beta′-MoO3, (001)-plane biaxial strain: -2% by r2SCAN (remark: without LO-TO splitting) → highest Γ-point phonon frequency 1029 cm-1; vs observed: unstrained MoO3 (orthorhombic alpha, Pnma): highest zone-centre phonon 994 cm⁻¹ (powder, micro-Raman)
B2 RuAl [Pm-3m], -1.5% axial strain in the [111] direction by CHGNet 0.3.0 (machine-learned potential) (remark: without LO-TO splitting) → highest Γ-point phonon frequency 182 cm-1
monoclinic Ga3AlNSb3 [Pm] by PET-MAD-S 1.6 (machine-learned potential) → G_Hill 30.05 GPa, modulus of elasticity (Hill average) 77.63 GPa, highest zone-center phonon frequency of the computed cell 517.7 cm-1, Voigt-Reuss-Hill Poisson ratio ν_VRH 0.291, v_L (polycrystal) 4.314 km/s, transverse elastic wave velocity in the polycrystal 2.341 km/s
tetragonal TiTaSi [P4/nmm] by r2SCAN-L → mean atomic volume 17 Å^3/atom
Na2SnTeO6 [R3] by r2SCAN (remark: without LO-TO splitting) → highest Γ-point phonon frequency 678 cm-1
monoclinic Rb3Cr3SeS5 [Cm] by MACE-MPA-0 (machine-learned potential) → mean atomic volume 23 Å^3/atom
Ge2HfO4 [P42/mbc] by r2SCAN → lowest optical-branch frequency at the BZ center (negative for an imaginary mode) 58.89 cm-1, direction-averaged optical dielectric constant 4.557, n_avg (long-wavelength limit, mean over directions) 2.135, refractive index difference n_e − n_o 0.097
hexagonal Zn2C [P63/mmc], using the Al2C cell parameters by HSE06 → calculated energy band gap 0.0 eV
orthorhombic V6Mo3MnCr2 [Cmmm] by PET-OMat-S (machine-learned potential) (remark: without LO-TO splitting) → highest Γ-point phonon frequency 315 cm-1
CaBi2O6 [P-31m] by PBEsol (remark: doubtful) → direction-averaged optical dielectric constant 4.771, average κ_L at 300 K 5.688 W/(m·K), κ_L (⊥ c, 300 K) 6.892 W/(m·K), c-axis lattice thermal conductivity at 300 K 3.278 W/(m·K), mean κ_lat of the monoisotopic crystal at T = 300 K 5.706 W/(m·K), n_avg (long-wavelength limit, mean over directions) 2.184
tetragonal MgYScPd2 [I-4m2] by mBEEF → DOS near E_F (about ±0.2 eV) 0.787 states/eV per atom
Cs2SrPb2Se4 [C2/m], -1.5% biaxial strain in the (001) plane by HSE06 → mean atomic volume 37 Å^3/atom